Calculated properties

tetragonal CoNiSi4 (No. 123) / PBE (remark: without LO-TO splitting) / top optical phonon 410 cm⁻¹
orthorhombic boron arsenide (BAs) (No. 42) / r2SCAN+rVV10 (remark: without LO-TO splitting) / top optical phonon 839 cm⁻¹ [experiment: BAs (zinc blende, F-43m): highest zone-centre phonon 697.7 cm⁻¹ (single crystal, Raman spectroscopy)]